Calculated properties

With DFT (PBEsol), we obtain for Ba2NbSnO6 in Fm-3m a bulk modulus B0 of 138 GPa.

With hybrid DFT (HSE06), we obtain for La2Ru4ZnSn3 in P-4m2 (on the lattice of La2Ru4ZnGe3) a calculated band gap of 0.00 eV.

With PET-MAD-S 1.6 (machine-learned potential), we obtain for Hf2Ta2CN3 in Pmmm a bulk modulus B0 of 245 GPa.

With DFT (LDA), we obtain for NaRhSe2 in R-3m (remark: doubtful) a static k value of 19.0.

With DFT (r2SCAN), we obtain for PbBiO2Cl in Cmcm a length of lattice vector a of 5.649 Å, a b of 12.50 Å, a lattice parameter c of 5.592 Å, a calculated density of 8.136 g cm⁻³ and a ⟨dNN⟩ of 2.481 Å. In the lab, PbBiO2Cl (Cmcm) shows a = 5.627, b = 12.425, c = 5.575 Å (diffraction, on the paper's own axes) and a density of 8.16 g/cm³ (perite).

With DFT (PBEsol), we obtain for MgZn2O3 in Immm a ΔHf of -1.58 eV atom⁻¹.

With r²SCAN+D3(BJ)-ATM, we obtain for K2HgSiS3Se in Cm (remark: without LO-TO splitting) a top zone-centre optical mode of 527 cm⁻¹.

Calculations on Sc2ZrTiAu8 in I4/mmm with DFT (PBEsol) yield a ΔHf of -0.72 eV atom⁻¹.

With r²SCAN-L, we obtain for ordered Mg0.75Hg0.25S in Cmmm a ΔHf of -1.17 eV atom⁻¹.

With DFT (PBEsol), we obtain for Ta2Pd in P4/nmm (remark: without LO-TO splitting) a top zone-centre optical mode of 191 cm⁻¹.

With r²SCANh, we obtain for LiScSSe in Cc a mean atomic volume of 24.6 Å^3/atom.

With hybrid DFT (HSE06), we obtain for TaAl2Cu in P4/mmm a calculated band gap of 0.00 eV.

Calculations on CsCd4P3 in P4/mmm with PET-OMat-S (machine-learned potential) (remark: without LO-TO splitting) yield a top zone-centre optical mode of 248 cm⁻¹.

With PET-OMat-S (machine-learned potential), we obtain for SnZn4Se5 in Imm2 a min. optical phonon freq. at Γ (imag. as negative) of 27.02 cm⁻¹.

Calculations on Lu2TaNbSe8 in C2 with hybrid DFT (HSE06) yield a mean atomic volume of 24.2 Å^3/atom.

With optPBE-vdW, we obtain for Au4Sc in I4/m a ΔHf of -0.57 eV atom⁻¹. When it is measured, the formation enthalpy is -286.5 kJ/mol, or -0.5939 eV/atom (high-temperature direct synthesis calorimetry).

With HISS+SOC, we obtain for Na3H2At in I4/mmm a calculated smallest direct gap of 4.346 eV.

Calculations on Ca2AlO4 in I4/mmm with DFT (PBEsol) (remark: without LO-TO splitting) yield a top zone-centre optical mode of 759 cm⁻¹.

With optB88-vdW, we obtain for AgHg2GaSe4 in I-42m (remark: doubtful: it includes the strain energy of another functional's geometry) a ΔHf of -0.27 eV atom⁻¹.

Calculations on Rh2Sn3Pb in Fmm2 (at a pressure of 12 GPa) with r²SCAN+SOC yield a density of states within about 0.2 eV of the Fermi energy of 0.352 states/eV per atom.

Calculations on tantalum monophosphide in P-62m with r²SCAN+D3(BJ) yield a density of states within about 0.2 eV of the Fermi energy of 0.377 states/eV per atom.

With PET-OMat-S (machine-learned potential), we obtain for Sc2AsN in P4/mmm a c44 of 57.42 GPa, a Hill-averaged Poisson ratio of 0.223, an aggregate compressional wave velocity VP of 6.743 km/s, a transverse sound velocity vt of the polycrystalline aggregate of 4.024 km/s and an elastic Debye temperature θD of 522.2 K.

Calculations on Pt2Pd2Cd in Immm with hybrid DFT (HSE06) yield a calculated band gap of 0.00 eV.

With HSE12, we obtain for Ni3AgAu2In6 in R-3 a density of states within about 0.4 eV of the Fermi energy of 0.340 states/eV per atom.